DFT results

Pb6 S5 (10-1) surface (space group C2/m, #12)
functional: r2SCAN+rVV10
E<sub>surf</sub>: 0.34 J m⁻²

Cs2 Ge3 Ir2 Pt1 (space group Cmcm, #63)
functional: PBEsol
volume per atom: 25.3 Å3/atom

RbHf4Zr2TiN8 (space group R-3m)
functional: r²SCAN
B<sub>0</sub>: 203 GPa

F6 V1 Zn2 (space group P4<sub>2</sub>/mnm, #136)
functional: r2SCAN+U
rigidity modulus: 36 GPa
Young's modulus of elasticity: 97 GPa

Al1 Ge1 Te1 (space group R-3m, #166)
functional: r2SCAN+rVV10
crystal density: 4.49 g/cm3
decomposition energy (negative if stable): -35 meV atom⁻¹
atomization energy per atom: 3.77 eV per atom

Co2 I1 Tb2 (space group P6<sub>3</sub>/mmc, #194)
functional: r²SCAN
remark: 4f moments left out; the magnetic order is undecided
net magnetization: 0.55 μB per atom

As1 Ga4 P2 Sb1 (space group Pmn2<sub>1</sub>, #31)
functional: HSE06
computed electronic band gap: 1.37 eV

Mo1 N12 Nb7 (space group Pm, #6), point defect V<sub>N</sub><sup>0</sup>, N-rich conditions
functional: r²SCAN
E<sub>form</sub>: 0.76 eV

Fe6 O48 Rb6 Si17 Sn1 (space group P1, #1), point defect V<sub>O</sub><sup>0</sup>
functional: r2SCAN+U
ΔM<sub>tot</sub> per vacancy: 0.00 μ_B

Er5 Rh2 Te2 (space group Cmce, #64)
functional: r2SCAN+rVV10
volume per atom: 24.9 Å3/atom

F64 Sb16 Te1 Zn7 (space group C2/m, #12)
functional: HSE06
computed band gap with SOC: 2.73 eV

La23Zr (space group P63/mcm)
functional: r²SCAN
atomization energy per atom: 3.98 eV per atom

Ba1 H6 K1 Li1 Sr1 (space group F-43m, #216)
functional: DD-RSH-CAM with spin-orbit coupling
computed electronic band gap: 4.26 eV

O4 Ti2 Y1 (space group Cmcm, #63)
functional: r²SCAN
net magnetization: 0.00 μB per atom

B4 Sc1 Ta1 (space group P6/mmm, #191), non-spin-polarized
functional: r²SCAN
volume per atom: 9.4 Å3/atom

Al5 Cd2 Li1 Te10 (space group C2, #5)
functional: r2SCAN+rVV10
computed electronic band gap: 2.22 eV

H4 Hg1 Rb2 (space group Cmcm, #63)
functional: r2SCANh
net magnetization: 0.00 μB per atom

pyrochlore Y<sub>2</sub>Mn<sub>2</sub>O<sub>7</sub> (211) surface
functional: r²SCAN
ionization energy: 5.20 eV

Li1 N4 P1 Si1 Zn1 (space group I-4, #82)
functional: DD-r2SCANH with spin-orbit coupling
bandgap difference (lowest direct − fundamental, DD-r2SCANH): 0.60 eV

C8 K1 Nb12 Se8 (0001) surface (space group P3m1, #156)
functional: the study of adsorption in HSE06+D4 (starting from r2SCAN's structures)
remark: on one of two sides that nearly tie
O adsorption energy (HSE06+D4): 2.46 eV

Ge3 La2 Li2 (space group Cmcm, #63)
functional: r²SCAN
volume per atom: 21.8 Å3/atom
observed: volume 21.55 Å³/atom (200 K, diffraction)

Na1 Se2 Ta1 (space group P6<sub>3</sub>/mmc, #194)
functional: r2SCAN+rVV10
volume per atom: 19.9 Å3/atom

Ag1 Cu1 Ga1 In1 S4 (space group I-4, #82)
functional: r2SCAN+rVV10
rigidity modulus: 23 GPa
Young's modulus of elasticity: 63 GPa

Pb2TeF2 (space group I4/mmm)
functional: r2SCAN+rVV10
crystal density: 8.66 g/cm3
decomposition energy (negative if stable): 66 meV atom⁻¹
atomization energy per atom: 3.78 eV per atom